Computed values

| Compound | Space group | experiment | Method | Remark | Computed E_g [eV] |
|---|---|---|---|---|---|
| HgCrO4 | Cmcm | - | DD-RSH-CAM with spin-orbit coupling | - | 3.99 |
| BrErMoO4 | P-1 | - | hybrid DFT (HSE06) | 4f levels left out | 3.16 |
| BiLuO3 | R3c | - | hybrid DFT (HSE06) | - | 4.23 |
| BaSr3O4 | Pm-3m | - | r²SCAN+rVV10 | - | 2.84 |
| O6Sn2Zr | P-31m | - | DD-RSH-CAM with spin-orbit coupling | - | 6.19 |
| chalcopyrite GaSb0.5As0.5 | - | GaSb0.5As0.5 (alloy, F-43m): band gap 0.81 eV | DD-r²SCANH with spin-orbit coupling | - | 0.88 |
| YMn2O5 | Pbam | optical gap 1.21 eV | r²SCAN+U | - | 1.77 |
| BaIn2Sb4 | Pnma | band gap 0.1 eV (approximate) | hybrid DFT (HSE06) | - | 0.55 |
| CuKS | Pnma | - | DFT (r2SCAN) | - | 1.95 |
| H4SeTb2 | R-3m | - | DFT (r2SCAN) | 4f levels left out | 1.58 |
| chalcopyrite silver gallium diselenide | I-42d | band gap 1.8 eV | HSEsol | - | 1.35 |
| PbAl2Te4 | P4/nbm | - | hybrid DFT (HSE06) | - | 1.45 |
| Ba3F12Sc2 | Immm | - | TASK | - | 7.72 |
| AsBa | P-62m | - | hybrid DFT (HSE06) | - | 0.95 |
| Zn3MnS4 | P3m1 | - | r²SCAN+U | - | 2.74 |
| AgIn2La | I4/mmm | - | DFT (r2SCAN) | - | 0.00 |
| Be2Te3Zn | Imm2 | - | DD-RSH-CAM with spin-orbit coupling | - | 2.60 |
| N2TeTh2 | I4/mmm | - | DFT (r2SCAN) | - | 2.04 |
| orthorhombic bismuth orthotantalate | - | BiTaO4 (phase not stated): band gap 2.7 eV | DD-r²SCANH with spin-orbit coupling | - | 4.71 |
| eta6-Cu5Sn4 | C2 | - | MS2 | - | 0.00 |
| Na4Bi2O5 | P-1 | - | hybrid DFT (HSE06) | - | 3.06 |
| lanthanum tritelluride | Cmcm | band gap 0 eV (a metal, no gap) | optB86b-vdW | - | 0.00 |
| C3GeNb6 | P2_1/m | - | DFT (r2SCAN) | - | 0.00 |
| AgKTe3Zr | Cmcm | - | hybrid DFT (HSE06) | without spin-orbit coupling | 0.21 |
| wolframite-type magnesium tungsten oxide | - | band gap 4.06 eV (wolframite, direct, optical absorption) | hybrid DFT (HSE06) | - | 4.88 |
| cristobalite-like boron orthophosphate | - | - | hybrid DFT (HSE06) | - | 9.61 |
| α-BiB3O6 | C2 | band gap 4.55 eV (single crystal) | HSEsol | - | 5.34 |
| Hg3BeTe4 | I-42m | - | hybrid DFT (HSE06) | - | 0.79 |
| LiNiTiO4 | C2/c | - | r²SCAN+U | - | 0.79 |
| BaLa2O7Sc2 | P4_2/mnm | - | G0W0 with spin-orbit coupling | - | 6.12 |
| thorium oxide selenide | P4/nmm | band gap 1.65 eV (single crystal, single-crystal optical absorption) | hybrid DFT (HSE06) | - | 1.61 |
| O6PaV3 | R3 | - | hybrid DFT (HSE06) | - | 1.23 |